compound; symmetry; case; theory; remark; result; expt.
WCrGe2Si2; Amm2, no. 38; -; MACE-MPA-0 (machine-learned potential); -; bulk modulus K 171 GPa; -
MnCu intermetallic; R-3m, no. 166; -; DFT (LDA); doubtful: it includes the strain energy of another functional's geometry; formation energy 0.28 eV per atom; -
ditantalum pentoxide; Pmm2, no. 25; (001) biaxial strain, ε = +2%; SevenNet-0 (machine-learned potential); -; cell volume per atom 13.1 Å^3/atom; unstrained Ta2O5 (Pmmm): volume = 12.73 Å³/atom (diffraction)
ordered Bi2S0.5SeTe1.5; -; 2D slab; HSE06@PBE; -; calculated energy gap 1.31 eV; -
ordered In0.5Ga0.5As0.5Sb0.5; Cm, no. 8; (010) biaxial strain, ε = +1%; DFT (PBE); -; "first-shell Sb bond distance (max.) 2.887 Å; strain along the (010) plane normal -0.592 %"; -
nickel mercury carbide Ni3HgC; Pm-3m, no. 221; -; MACE-MPA-0 (machine-learned potential); -; bulk modulus K 178 GPa; -
lead calcium tin oxide PbCaSn2O6; P4/mmm, no. 123; -; DFT (r2SCAN); -; electron effective mass m* 0.27 m_e; -
Cu4GeSiO8; P3m1; -; DFT (PBEsol); -; "near-Fermi-level density of states (DOS, window half-width ≈ 0.4 eV) 0.545 states/eV per atom; DOS spin polarization near EF -61.47 %; maximum atom-resolved spin moment 0.622 Bohr magnetons"; -
potassium platinum hydride K2PtH4; I4/mmm, no. 139; -0.8% uniaxial deformation along [100]; DFT (PBE); -; calculated energy gap 2.62 eV; -
Sn3Si4Ge7; R3m, no. 160; (0001) biaxial strain, ε = +0.8%; DFT (PBE); -; "a 4.178 Å; unit cell dimension c 70.99 Å; crystal density 4.536 g cm⁻³; mean nearest-neighbor separation 2.501 Å; smallest first-neighbour distance of silicon 2.417 Å; first-shell Si bond distance (max.) 2.520 Å"; -
vanadium molybdenum nitride VMo3N4; P2/m, no. 10; -; DFT (r2SCAN); -; "crystal density 8.467 g cm⁻³; mean nearest-neighbor separation 2.122 Å; a 4.905 Å; b-axis length 2.830 Å; unit cell dimension c 5.578 Å; β angle of the conventional unit cell 90.02 degrees"; -
FeB-type manganese monoboride; -; external pressure of 3 GPa; DFT (LDA); -; calculated energy gap 0.00 eV; MnB (Pnma) at ambient pressure: band gap = 0 eV (a metal, no gap)